| compound | space group | system | method | result | experiment |
|---|---|---|---|---|---|
| Ta2NbAsB2 | Amm2 | on the lattice of Ta2NbAsP2 | PBEsol | near-Fermi-level density of states (DOS, window half-width ≈ 0.2 eV) 0.802 states/eV per atom | - |
| chalcopyrite CuBS₂ | - | +3% (110) biaxial strain | GW (G0W0@HSE06) | calculated band gap 2.9 eV | CuBS2 (I-42d): optical gap 3.61 eV (at an unstated temperature, by diffuse reflectance, on a powder) |